First-principles data

* TiNbO4 in Cmmm, -0.75% uniaxial strain along [100]: r2SCAN theoretical band gap 0.00 eV
* HfZr3CN3 in R3m, +1.5% uniaxial strain along [1-100], other dimensions held: r2SCAN theoretical band gap 0.00 eV
* BaCaTi₂O₆ in Pmm2, +3% axial strain in the [010] direction: LDA theoretical band gap 1.82 eV
* spinel ZnGa2O4 in Fd-3m: HSE06@PBE theoretical band gap 4.30 eV
* GeSi₅N₈ in Pm, +1% isotropic strain within the (010) plane: PBE theoretical band gap 4.01 eV
* B2 MgAu, +3% biaxial strain parallel to (111), zero out-of-plane strain: WC theoretical band gap 0.00 eV
* TiTaSi₄ in F222: LAK theoretical band gap 0.00 eV
* Ga2AlSbN2As2 in P3m1: WC theoretical band gap 0.00 eV
* PdNi₃Sn₄ in Pm: SCAN theoretical band gap 0.00 eV
* YSc₄N₅ in I4/m, -1% isotropic strain within the (110) plane: LDA theoretical band gap 0.00 eV
* ScInO₃ in R3c, -1.5% isotropic strain within the (0001) plane: PBE0 theoretical band gap 5.03 eV
* SiSe₂ in C2, -2% isotropic strain within the (001) plane: HSE06@PBE theoretical band gap 2.28 eV [measured: unstrained SiSe2 (phase not stated): band gap 2.4 eV]
* BaSrTi₂O₆ in R3m, +2% biaxial strain parallel to (0001), zero out-of-plane strain: RPBE theoretical band gap 2.29 eV [measured: Ba0.5Sr0.5TiO3 (alloy, Pm-3m): optical gap 3.2 eV (film, spin-coated at 8000 rpm on Si, annealed at 850 C, Tauc plot from reflectance)]
* Pb₂HfTiO₆ in Imm2: rSCAN theoretical band gap 2.71 eV
* RuCoNi₂Si₈ in R3m, under 8 GPa: PBEsol theoretical band gap 0.00 eV
* InGa₅P₃As₃ in Pm, +1% axial strain in the [001] direction: PBE0@PBE theoretical band gap 2.10 eV
* Bi₂TeO₆ in Cmce: HSE06@PBE theoretical band gap 2.55 eV
* SnF₂Br₂ in Cmmm, +1.2% isotropic strain within the (010) plane: HSE06 theoretical band gap 2.62 eV
* PbGeSiO₆ in P2, lattice parameters set to SnGeSiO₆ values: optB88-vdW theoretical band gap 1.47 eV
* orthorhombic Ca₂Si, -2% axial strain in the [010] direction: HSE06@PBE theoretical band gap 0.83 eV [measured: unstrained Ca2Si (Pnma): band gap 0.9 eV (298 K)]
* WSSe in P-3m1: GW (G₀W₀@PBE) (remark: doubtful) theoretical band gap 1.34 eV [measured: WSSe (P3m1): optical gap 1.84 eV (film, 1 layer, photoluminescence band centre)]
* ZrCd₂ in I4/mmm, +1.5% isotropic strain within the (001) plane: revTPSS theoretical band gap 0.00 eV
* CaHfO₂F₂ in R3m, -2.4% axial strain in the [11-20] direction: LDA theoretical band gap 5.47 eV
* ScAlO3 in R3c: HSE06 theoretical band gap 6.71 eV